Computed values

Ta2Ni [No. 140], same cell size and shape as Zr2Ni / TPSS / density of states within about 0.2 eV of the Fermi level: 1.115 states/eV per atom
ZrWTe8 [No. 89], (110) biaxial strain, ε = -2% / GGA-PBE / density of states within about 0.2 eV of the Fermi level: 0.285 states/eV per atom
Ti2NbN3 [No. 71] / TPSS (remark: doubtful: it includes the strain energy of another functional's geometry) / energy relative to the Pmmm order: -13.40 meV/atom
W2PdNi [No. 47] / SevenNet-l3i5 (machine-learned potential) (remark: without LO-TO splitting) / top optical phonon: 226 cm-1
MgCd5S6 [No. 156], same cell size and shape as MgCd5Se6 / PET-OMAD-S+D3(BJ) (machine-learned potential) / lowest optical phonon at the zone centre (negative if imaginary): 28.41 cm⁻¹
Li4TaCo3O8 [R-3m] / MACE-MPA-0 (machine-learned potential) / bulk modulus: 117 GPa
VFeO3 [R3] / PET-OMat-S (machine-learned potential) / shear modulus (Hill average): 67.51 GPa / Young's modulus (Hill average): 180.2 GPa / elastic constant C11: 284.2 GPa / elastic constant C12: 153.7 GPa / elastic constant C13: 127.9 GPa / elastic constant C33: 252.9 GPa
ScGaSe2Te [No. 160] / r²SCAN+D3(BJ) / density of states at the Fermi level: 0.195 states/eV per atom
SrNaIn2 [Fm-3m], -2.4% uniaxial strain along [110] / GGA-PBE / calculated band gap: 0.00 eV
HfTiSi4 [No. 22] / SCAN / density of states within about 0.2 eV of the Fermi level: 0.327 states/eV per atom
AlZrCN [No. 123] / GGA-PBEsol / density of states within about 0.2 eV of the Fermi level: 0.245 states/eV per atom
InGaSe2 [No. 187], (0001) biaxial strain, ε = +0.8% / r²SCAN+D3(BJ) / hole mass (harmonic mean over directions): 0.278 m_e / energy relative to the unstrained cell: 1.048 meV/atom / mean in-plane stress, positive in tension: 0.786 GPa
ZrNbO4 [Pmmn] / revTPSS (remark: doubtful) / density of states within about 0.4 eV of the Fermi level: 0.501 states/eV per atom
NaZnAs [No. 129], (001) biaxial strain, ε = +1.5% / GGA-PBEsol (remark: without LO-TO splitting) / top optical phonon: 226 cm-1
ZrSSe, sheet, +1% biaxial strain in its plane / GGA-PBEsol / mean distance to the nearest neighbour: 2.597 Å / height between the outermost atoms: 2.991 Å / shortest distance from Se to its first shell of neighbours: 2.691 Å / longest distance from Se to its first shell of neighbours: 2.691 Å
WGe2 [I4/mmm], +3% shear strain between [100] and [001] / GGA-PBE / density of states within about 0.2 eV of the Fermi level: 0.273 states/eV per atom / mean Fermi velocity: 4.738 10⁵ m/s / energy relative to the unstrained cell: 5.893 meV/atom / shear stress: 4.137 GPa
PbGe7 [No. 156], at 1 GPa / GFN1-xTB (tight binding) / volume: 25.8 Å³/atom
LaFe2AsN [No. 63], (100) biaxial strain, ε = -1% / GGA-PBEsol / volume: 13.8 Å³/atom
Pb4C3Ge [Amm2], +2% uniaxial strain along [001] / revPBE+D3(BJ) / density of states within about 0.2 eV of the Fermi level: 0.167 states/eV per atom
NbW3C4 [No. 44], (100) biaxial strain, ε = -3% / GGA-PBE / lattice constant a: 3.015 Å / lattice constant b: 11.09 Å / lattice constant c: 4.968 Å / density: 13.85 g/cm³ / mean distance to the nearest neighbour: 2.163 Å / shortest distance from C to its first shell of neighbours: 2.139 Å
lithium lead triiodide (LiPbI3) [No. 221] / LDA / energy of formation: -0.86 eV/atom
CdPbPCl [No. 156] / rev-vdW-DF2 / density: 6.325 g/cm³ / mean distance to the nearest neighbour: 2.814 Å / lattice constant a: 3.419 Å / lattice constant c: 20.03 Å / mean distance from the Pb site to its 3 nearest neighbours: 2.840 Å
magnesium metasilicate (MgSiO3) [No. 161], (0001) biaxial strain, ε = +1.2% / RPBE / hole mass (harmonic mean over directions): 1.892 m_e
ScInN2 [No. 166], (0001) biaxial strain, ε = +1% / GGA-PBE / lowest optical phonon at the zone centre (negative if imaginary): 95.07 cm⁻¹ / mean electronic relative permittivity: 10.09 / long-wavelength refractive index (mean over directions): 3.177
SrAg2Si2 [No. 139], ε_biax = +3% in the (001) plane, all other strains zero / GGA-PBEsol / calculated band gap: 0.00 eV
CdZnTe2 [P-4m2], -1% biaxial strain in the (001) plane / GGA-PBE / volume: 32.5 Å³/atom
skutterudite BaFe4Sb12 / SevenNet-0 (machine-learned potential) / energy of formation: -0.21 eV/atom
MnSe [P63/mmc] / r²SCAN / calculated smallest direct gap: 1.620 eV; vs lab value: MnSe (F-43m): band gap = 3.4 eV (film)
ZrO2 [P42/nmc] / r²SCAN / density: 6.036 g/cm³ / lattice constant a: 3.601 Å / lattice constant c: 5.228 Å / mean distance from the Zr site to its 4 nearest neighbours: 2.074 Å; vs lab value: density = 5.94 g/cm³ (tetragonal), a = 5.11 Å (tetragonal, face-centred fluorite-type cell)
fluorite-type silicon(IV) oxide [No. 225] / HSEsol / calculated band gap: 3.45 eV; vs lab value: SiO2 (P3221): optical gap = 8.5 eV (the onset of absorption, not the exciton's peak, at 80 K, by optical absorption, on a single crystal)
Ge6O [No. 162], at 20 GPa / GFN1-xTB (tight binding) (remark: doubtful: it relaxed to a cell whose proportions differ from the given one's by over 8%) / volume: 15.9 Å³/atom
NaI [I41/amd] / PBE+D3(BJ) / volume: 34.9 Å³/atom; vs lab value: NaI (Fm-3m): volume = 33.90 Å³/atom (diffraction)